Computed values

Within MN12-SX, tetragonal HgAsSb [P4/nmm, tetragonal] is found to have a calculated electronic band gap of 0.00 eV.
Within PET-MAD-S 1.6 (machine-learned potential), rhombohedral SrTiH4 [R-3m, rhombohedral] is found to have a bulk elastic modulus of 66 GPa.
Within AM05+SOC, tetragonal Mo2CrRhN [P4/mmm, tetragonal] is found to have an electronic DOS in a window of about ±0.2 eV centered on the Fermi energy of 1.004 states/eV per atom, a max. atomic spin moment m_s of 0.758 μB and a maximum on-site orbital magnetic moment (absolute value) of 0.005 μB.
Sc2In3BN6 [P3m1] was studied in WC, where its calculated direct band gap equals 0.753 eV.
Within GGA-PBEsol, orthorhombic Cs3RbOI2 [Immm, orthorhombic] (remark: doubtful) is found to have a mean electronic dielectric constant ε_∞ of 3.137 and a direction-averaged n(0) of 1.771.
orthorhombic Ti3Ni4Ge4 [Immm, orthorhombic] ((001)-plane biaxial strain: -1%) was studied in PET-OMat-S (machine-learned potential), where its average volume per atom equals 13.8 A^3/atom.
tetragonal Ba2Ag4In3Ga [P-4m2, tetragonal] (uniaxial ε_[110] = +1%, ε_⊥ = 0) was studied in GGA-PBEsol, where its electronic DOS in a window of about ±0.2 eV centered on the Fermi energy equals 0.679 states/eV per atom, its energy relative to the unstrained structure equals 0.371 meV atom⁻¹ and its longitudinal stress in uniaxial tension (+) or compression (−) equals 0.614 GPa.
Within r2SCAN meta-GGA, monoclinic ZrV2Te4 [Cm, monoclinic] is found to have an average volume per atom of 26.2 A^3/atom.
Within PET-OMAD-S (machine-learned potential), orthorhombic BaYLiTe3 [Cmcm, orthorhombic] is found to have a ΔH_f of -1.48 eV per atom.
trigonal TiSn3S8 [P3m1, trigonal] was studied in DFT-LDA, where its calculated direct band gap equals 0.536 eV.
hexagonal N [P63/mmc, hexagonal] (external pressure of 1.5 GPa) was studied in rev-vdW-DF2 (remark: doubtful: two programs disagree under rev-vdW-DF2), where its orientationally averaged effective hole mass (harmonic average) equals 2.651 m_e.
orthorhombic Hf2PdN [Cmcm, orthorhombic] was studied in r2SCAN meta-GGA, where its average volume per atom equals 14.9 A^3/atom.
Within PET-OMAD-S (machine-learned potential), orthorhombic ordered In0.125Al0.875As [Pmm2, orthorhombic] is found to have an average volume per atom of 23.5 A^3/atom.
Within GGA-PBEsol, orthorhombic MgLaNO [Pca21, orthorhombic] is found to have a lowest ω_opt(Γ) (< 0 if imaginary) of 99.17 cm⁻¹.
Within GGA-PBEsol, hexagonal Ca3Mg3In2Ga [P-62m, hexagonal] is found to have a lowest ω_opt(Γ) (< 0 if imaginary) of 82.10 cm⁻¹.
Within SevenNet-l3i5 (machine-learned potential), monoclinic Sc6Zn6In2Sn [C2/m, monoclinic] is found to have a bulk elastic modulus of 74 GPa.
L10 CoPt ((001)-plane biaxial strain: +1.5%) was studied in GGA-PBEsol, where its lattice parameter a equals 2.696 Å, its c-axis length equals 3.603 Å, its crystal density equals 16.11 g/cm^3, its average nearest-neighbor distance equals 2.623 Å, its minimum first-shell coordination distance d_min of Pt equals 2.623 Å and its longest Pt bond length in the first coordination shell equals 2.696 Å. Measurements on unstrained CoPt (P4/mmm) find a = 2.691, c = 3.684 Å (diffraction). Measurements on unstrained CoPt (phase not stated) find a density of 15.7 g/cm³ (X-ray density).
UNi4Zn [F-43m] (+0.8% biaxial strain in the (001) plane) was studied in LDA+SOC, where its average volume per atom equals 12.6 A^3/atom.
Within TM, BaMgAg2V2O8 [P-3] (remark: doubtful: it includes the strain energy of another functional's geometry) is found to have a ΔH_f of -2.18 eV per atom.
tetragonal Cu4PtAl5 [P4/mmm, tetragonal] was studied in r2SCAN meta-GGA, where its electronic DOS in a window of about ±0.2 eV centered on the Fermi energy equals 0.231 states/eV per atom.
Rb2KNaCu2Sb2 [Pm] was studied in HSE06 hybrid DFT, where its average nearest-neighbor distance at the 2-coordinate Sb site equals 2.519 Å.
Within vdW-DF2, orthorhombic Ta3FePt [Cmme, orthorhombic] is found to have an electronic DOS in a window of about ±0.4 eV centered on the Fermi energy of 0.886 states/eV per atom, a spin polarization near the Fermi level of -8.56 % and a max. atomic spin moment m_s of 1.998 μB.
Within GGA-PBEsol, Cu6PNbS8 [P-4m2] is found to have an orientationally averaged effective hole mass (harmonic average) of 0.882 m_e.
Within LAK, cubic GaSnBi2 [Fm-3m, cubic] is found to have an average volume per atom of 30.7 A^3/atom.